DFT results

monoclinic Cu₂Al₂CrSe₅ in C2 | r2SCAN+rVV10 | volume 21.7 Å³ per atom
triclinic CrTiO₃ in P1̄ | r2SCAN+rVV10 | volume 10.0 Å³ per atom
Sr2CoSbO6 in P-1 | r2SCAN+rVV10 | volume 12.3 Å³ per atom
hexagonal RbLuSe₂ in P6₃/mmc | r2SCAN+rVV10 | volume 29.0 Å³ per atom [experimental value: RbLuSe2 (R-3m): volume 29.06 Å³/atom (153 K, diffraction)]